Calculations on orthorhombic GaN4Sc2Y (Cmmm, #65) (ε_biax = -2.4% in the (001) plane, all other strains zero) with PET-OMat-S (machine-learned potential) yield a strain energy of 18.87 meV per atom and an avg. in-plane stress (+ = tension) of -11.10 GPa. Calculations on rhombohedral Ca2Ir3Si (R-3m, #166) with HISS yield a DOS near EF (about ±0.2 eV) of 0.412 states/eV per atom. Calculations on rhombohedral AsGa4PSb2 (R3m, #160) with SevenNet-l3i5 (machine-learned potential) yield a shear modulus (VRH average) of 25.68 GPa, a Young's modulus (Voigt–Reuss–Hill average) of 66.18 GPa, a single-crystal elastic constant C11 of 89.54 GPa, a single-crystal elastic constant C12 of 36.42 GPa, a single-crystal elastic constant C13 of 31.27 GPa and a single-crystal elastic constant C33 of 92.92 GPa. Calculations on trigonal HfPtSe6Zr (P3m1, #156) with LDA (remark: doubtful: the gap is so narrow that the bands may be crossed or inverted) yield a calculated smallest valence-to-conduction band gap at the same k-point of 0.829 eV. Calculations on orthorhombic NbP2Ta (Pmm2, #25) (under biaxial strain of -0.75% in the (010) plane) with HSE12s yield an average volume per atom of 15.4 Å^3/atom. With GGA-PBEsol, we obtain for fcc Au (uniaxially strained by +3% along [001]) a resistivity ρ at 300 K of 2.5 μΩ cm. Measurements on unstrained Au (Fm-3m) find a resistivity of 2.19 μΩ cm (annealed). With MACE-MPA-0 (machine-learned potential), we obtain for trigonal Au9Nb2Sb (P-3m1, #164) (remark: doubtful: it relaxed to a cell whose proportions differ from the given one's by over 8%) a formation enthalpy of 0.13 eV per atom. Calculations on In3AlS6 (Cm) with HSE06+D3 yield a shortest S–X distance (X in the first shell) of 2.171 Å and a distance from sulfur to the furthest atom in its first coordination sphere of 2.983 Å. With PET-OMat-S (machine-learned potential), we obtain for trigonal AlHfN4W2 (P3m1, #156) a lowest optical phonon frequency at Γ (imaginary shown as negative) of -42.15 1/cm. Calculations on A15 Ta with r²SCAN yield a D_calc of 16.25 g cm⁻³, a mean NN distance of 2.722 Å, a unit-cell parameter a of 5.288 Å and an average distance from the Ta site to the atoms in its nearest-neighbour shell of 3.047 Å. In the lab, it shows a = 5.295 Å (A15 (beta-W type), 293 K, powder X-ray diffraction). In the lab, Ta (Im-3m) shows a density of 16600 kg/m³ (at STP). With HSE06+D3(BJ), we obtain for AlPS4 (P222) a calculated smallest valence-to-conduction band gap at the same k-point of 3.945 eV. Calculations on tetragonal CuInMgS4Zn (I-4, #82) with GGA-PBEsol yield an average volume per atom of 20.8 Å^3/atom. With PET-OMat-S (machine-learned potential), we obtain for γ''-NbNi3 (I4/mmm, #139) (uniaxially strained by +2% along [001]) an average volume per atom of 12.5 Å^3/atom. As measured, unstrained NbNi3 (I4/mmm) has a volume of 12.14 Å³/atom (diffraction). Calculations on cubic NbPbRh (F-43m, #216) with LDA yield a formation enthalpy of -0.18 eV per atom. With MACE-MPA-0 (machine-learned potential), we obtain for YScIrZn (F-43m) a shear modulus (VRH average) of 23.17 GPa, a Young's modulus (Voigt–Reuss–Hill average) of 64.48 GPa, a single-crystal elastic constant C11 of 136.8 GPa, a single-crystal elastic constant C12 of 80.23 GPa, a single-crystal elastic constant C44 of 20.27 GPa and a Poisson's ratio (Voigt–Reuss–Hill average) of 0.392. With MACE-MPA-0 (machine-learned potential), we obtain for tetragonal Bi2CsHg2Rb (P4mm, #99) (remark: without LO-TO splitting) a maximum zone-center phonon frequency (no LO-TO splitting) of 73 1/cm. With GGA-PBEsol, we obtain for hexagonal Cl3I3Lu2 (P-6, #174) (keeping the La2Cl3I3 lattice) a mean clamped-ion dielectric constant of 4.888, a long-wavelength index of refraction (isotropic average) of 2.211 and an optical birefringence (extraordinary minus ordinary) of 0.097. With r²SCAN, we obtain for Tl3VSe4 (I-43m) (+4.5% biaxial strain in the (111) plane, other dimensions held) a lowest optical phonon frequency at Γ (imaginary shown as negative) of 20.32 1/cm, a mean clamped-ion dielectric constant of 7.271 and a long-wavelength index of refraction (isotropic average) of 2.696. With optB88-vdW, we obtain for trigonal Mo2Se2Te4W (P3m1, #156) (under biaxial strain of +2% in the (0001) plane) a calculated smallest valence-to-conduction band gap at the same k-point of 0.277 eV. Calculations on monoclinic CdMgSSe2Zn (Cc, #9) (uniaxially strained by +0.75% along [010]) with GGA-PBEsol yield an average volume per atom of 24.3 Å^3/atom. Calculations on CdPb3SSeTe2 (Cm) with vdW-DF2 (remark: doubtful) yield an effective mass of electrons of 0.33 m_e. With SOGGA11-X, we obtain for Li2Be2PAs (P-6m2) a calculated smallest valence-to-conduction band gap at the same k-point of 3.955 eV. With HSE, we obtain for cubic O2W (Fm-3m, #225) (under biaxial strain of -1% in the (001) plane) (remark: without LO-TO splitting) a maximum zone-center phonon frequency (no LO-TO splitting) of 580 1/cm. With GGA-PBEsol, we obtain for tetragonal Al2FePd (P4/mmm, #123) a DOS near EF (about ±0.2 eV) of 0.292 states/eV per atom, a mean Fermi velocity ⟨vF⟩ of 4.750 10⁵ m/s, a shear modulus (VRH average) of 102.2 GPa, a Young's modulus (Voigt–Reuss–Hill average) of 258.6 GPa, a single-crystal elastic constant C11 of 293.6 GPa and a single-crystal elastic constant C12 of 133.1 GPa. Calculations on Zn7S2Se2Te3 (C2/m) with MACE-MPA-0 (machine-learned potential) yield a lowest optical phonon frequency at Γ (imaginary shown as negative) of -98.32 1/cm. Calculations on triclinic Ge2SeSn2Te7 (P1, #1) with HISS (remark: doubtful: it relaxed to a cell whose proportions differ from the given one's by over 8%) yield a calculated energy band gap of 0.88 eV. Calculations on trigonal Mo3SSe3Te2 (P3m1, #156) with LDA yield a DOS near EF (about ±0.2 eV) of 0.299 states/eV per atom. With GGA-PBEsol, we obtain for rhombohedral BaO8S2Sr (R-3, #148) (remark: without LO-TO splitting) a maximum zone-center phonon frequency (no LO-TO splitting) of 1145 1/cm. Calculations on trigonal CdF6RbY (P312, #149) with GGA-PBEsol yield a formation enthalpy of -3.14 eV per atom. Calculations on tetragonal Ni2Si2Ti (I4/mmm, #139) with GGA-PBEsol (remark: without LO-TO splitting) yield a maximum zone-center phonon frequency (no LO-TO splitting) of 557 1/cm. Calculations on monoclinic I4KRb2Tl (P2/m, #10) with HSE yield a unit-cell parameter a of 8.923 Å, a b of 5.151 Å, a lattice constant c of 8.927 Å, a D_calc of 3.957 g cm⁻³, a mean NN distance of 3.616 Å and a lattice parameter β (conventional cell) of 109.4 degrees. With rVV10, we obtain for monoclinic Cl (P21/c, #14) (3 GPa) a lowest optical phonon frequency at Γ (imaginary shown as negative) of 91.65 1/cm.